antiperovskite Ba3SnO: calculated and measured properties

Lattice constant a
- calculated, r²SCAN: 5.467 Å
- calculated, GGA-PBEsol: 5.417 Å
- experiment: 5.444 Å (single crystal, 295 K, single-crystal XRD)
- experiment: 5.448 Å (diffraction)

Volume
- calculated, r²SCAN: 32.68 Å³/atom
- calculated, revTPSS: 32.27 Å³/atom
- calculated, HSE: 32.61 Å³/atom
- calculated, LDA: 30.49 Å³/atom
- calculated, GGA-PBE: 33.1 Å³/atom
- calculated, GGA-PBEsol: 31.3 Å³/atom
- calculated, r2SCAN+SOC: 32.71 Å³/atom
- calculated, SCAN+rVV10: 32.08 Å³/atom
- calculated, PET-MAD-S 1.6 (machine-learned potential): 32.49 Å³/atom
- calculated, PBE0-1/3: 32.66 Å³/atom
- calculated, mBEEF: 32.9 Å³/atom
- calculated, BLYP: 34.82 Å³/atom
- calculated, MS0: 32.66 Å³/atom
- calculated, LAK: 34.03 Å³/atom
- experiment: 32.34 Å³/atom (diffraction)